{"formula": "CdZnSn2O6", "sg": "R3", "case": "R3 order with 23% unlike pairs", "xc": "GGA-PBE", "volume [Å³ per atom]": 13.0}
{"formula": "Cu-Co-Ni compound Cu5Co4Ni", "sg": "P4/mmm, tetragonal", "xc": "EAM (force field)", "remark": "doubtful: it relaxed to a cell whose proportions differ from the given one's by over 8%", "volume [Å³ per atom]": 11.7}
{"formula": "ordered Sc0.5In0.125Al0.25Ga0.125N", "sg": "P2/m, monoclinic", "case": "+2% uniaxial strain along [010]", "xc": "GGA-PBEsol", "volume [Å³ per atom]": 10.6}
{"formula": "InGa3Al2P2As4", "sg": "P1, triclinic", "xc": "PET-OMat-S (machine-learned potential)", "volume [Å³ per atom]": 23.6}
{"formula": "ordered HgSe0.25Te0.5S0.25", "sg": "Pm, monoclinic", "case": "Pm order with 46% unlike pairs", "xc": "PBE+D3", "volume [Å³ per atom]": 31.5}
{"formula": "tungsten nickel silicide WNiSi", "sg": "Amm2, orthorhombic", "xc": "SevenNet-l3i5 (machine-learned potential)", "volume [Å³ per atom]": 12.5}
{"formula": "Al2O3", "sg": "R3m", "case": "+0.75% uniaxial strain along [11-20]", "xc": "rigid-ion Morse (force field)", "volume [Å³ per atom]": 8.8, "measured": "unstrained Al2O3 (R-3c): volume = 8.48 Å³/atom (diffraction)"}
{"formula": "Hf-Nb compound HfNb2", "sg": "Fd-3m, cubic", "xc": "SevenNet-l3i5 (machine-learned potential)", "volume [Å³ per atom]": 19.8}
{"formula": "Ti5NbC3N3", "sg": "P3m1, trigonal", "xc": "MACE-MPA-0 (machine-learned potential)", "volume [Å³ per atom]": 10.0}
{"formula": "C15 HfV2", "sg": "Fd-3m, cubic", "xc": "TPSS", "volume [Å³ per atom]": 15.9, "measured": "volume = 16.87 Å³/atom (diffraction)"}
{"formula": "ordered CsI0.5Br0.5", "sg": "Fm-3m, cubic", "case": "+1.6% biaxial strain in the (001) plane", "xc": "LAK", "volume [Å³ per atom]": 46.2}
{"formula": "ordered Hf0.125Ti0.875Si", "sg": "Pmmm, orthorhombic", "xc": "PET-OMAD-S (machine-learned potential)", "volume [Å³ per atom]": 14.5}
{"formula": "zincblende magnesium monoxide", "xc": "r²SCAN", "volume [Å³ per atom]": 11.8, "measured": "MgO (Fm-3m): volume = 9.28 Å³/atom (77 K, diffraction)"}
{"formula": "Co-Ga-Al compound CoGaAl", "sg": "F-43m, cubic", "xc": "GGA-PBE", "volume [Å³ per atom]": 15.2}
{"formula": "cubic perovskite lead(II) titanate", "xc": "SCAN", "volume [Å³ per atom]": 12.2, "measured": "PbTiO3 (P4mm): volume = 12.63 Å³/atom (diffraction)"}
{"formula": "SnSi3O8", "sg": "P3", "case": "at 1.5 GPa", "xc": "MACE-MPA-0 (machine-learned potential)", "volume [Å³ per atom]": 17.3}
{"formula": "ordered Mg0.75Zn0.25O", "sg": "Pm-3m, cubic", "case": "at 20 GPa", "xc": "rigid-ion Morse (force field)", "volume [Å³ per atom]": 8.6}
{"formula": "SnSiO4", "sg": "Cmmm", "case": "+1% biaxial strain in the (001) plane", "xc": "SevenNet-0 (machine-learned potential)", "volume [Å³ per atom]": 10.4}
{"formula": "calcium cadmium oxide Ca3CdO4", "sg": "P4/mmm, tetragonal", "xc": "GGA-PBEsol", "volume [Å³ per atom]": 13.4}
{"formula": "marcasite iron ditelluride", "case": "+2% uniaxial strain along [010]", "xc": "GGA-PBE", "volume [Å³ per atom]": 21.7, "measured": "unstrained FeTe2 (Pnnm): volume = 21.44 Å³/atom (diffraction)"}
{"formula": "HfGeTi2O8", "sg": "P422, tetragonal", "xc": "GGA-PBE", "volume [Å³ per atom]": 10.1}
{"formula": "sodium chloride Na2Cl3", "sg": "R-3c, rhombohedral", "xc": "DFT-LDA", "volume [Å³ per atom]": 21.6}
{"formula": "ordered InP0.4Sb0.6", "sg": "Imm2, orthorhombic", "case": "+2% uniaxial strain along [010]", "xc": "GGA-PBEsol", "volume [Å³ per atom]": 30.9}
{"formula": "ordered Sc0.5Al0.5N", "sg": "R-3m, rhombohedral", "xc": "revPBE", "volume [Å³ per atom]": 10.1}